Calculated properties

Formula & Space group & Theory & Remark & Average volume per atom [Å^3/atom] & measured \\
\hline
BaRu2Ge2 & Fddd & r2SCAN meta-GGA & - & 21.6 & - \\
Lu₂PbCl₂ & R3̄m, #166 & r2SCAN+rVV10 & - & 27.1 & - \\
cubic perovskite RbUO₃ & - & r2SCAN meta-GGA & - & 16.2 & volume 16.15 Å³/atom (diffraction) \\
Mn₄CoPd₂Ni & I4/mmm, #139 & MACE-MPA-0 (machine-learned potential) & - & 13.8 & - \\
Li6AsBi & Amm2 & r2SCAN meta-GGA & - & 18.3 & - \\
Co₂Pt₂NiAl₅ & Amm2, #38 & DFT (PBEsol) & - & 12.7 & - \\
InAl₃PAs₃ & P3m1, #156 & r2SCAN meta-GGA & - & 23.6 & - \\
trivanadium tetrasulfide (V₃S₄) & C2/m, #12 & PET-OMat-S (machine-learned potential) & - & 15.5 & volume 15.62 Å³/atom (diffraction) \\
cesium tetrahydridoborate (CsBH₄) & F4̄3m, #216 & rev-vdW-DF2 & - & 15.9 & - \\
CaCoSi & P4/nmm, #129 & DFT (PBEsol) & - & 18.1 & - \\
FePd₄Co₄ & C2/m, #12 & DFT (PBEsol) & - & 12.6 & - \\
CsI₂F & P4/mmm, #123 & DFT (PBEsol) & - & 37.4 & - \\
BaSr₇Pd₂Au₆ & Fmm2, #42 & r2SCAN meta-GGA & - & 29.5 & - \\
ordered Bi₂Te₁.₅S₁.₅ & Pmn2₁, #31 & HSE06+D3 & - & 31.5 & - \\
Cd4ZnSTe2Se2 & C2 & Stillinger-Weber (force field) & - & 28.4 & - \\
Co₈Fe₄SiGe₃ & Pm3̄m, #221 & PET-OMat-S (machine-learned potential) & - & 11.7 & - \\
InGa2Y2ScN6 & Amm2 & r2SCAN meta-GGA & - & 14.2 & - \\
YAgSn₂S₄ & P2/m, #10 & MACE-MPA-0 (machine-learned potential) & - & 23.5 & - \\
Ti₇Co₆ & R3̄m, #166 & EAM (force field) & doubtful: it relaxed to a cell whose proportions differ from the given one's by over 8% & 14.4 & - \\
Ca3PdZn8 & C2/m & DFT (PBEsol) & doubtful: it relaxed to a cell whose proportions differ from the given one's by over 8% & 17.7 & - \\
Y₃Cu₄Ge₄ & Immm, #71 & r2SCAN meta-GGA & - & 17.5 & - \\
AgCu₇ & I4/mmm, #139 & EAM (force field) & - & 12.5 & - \\
lanthanum sesquioxide (La₂O₃) & R3̄c, #167 & AM05 & - & 17.4 & La2O3 (Ia-3): volume 18.62 Å³/atom (diffraction) \\
ordered Zr₀.₂₅Ti₀.₇₅Se₂ & R3̄m, #166 & rVV10 & - & 24.1 & - \\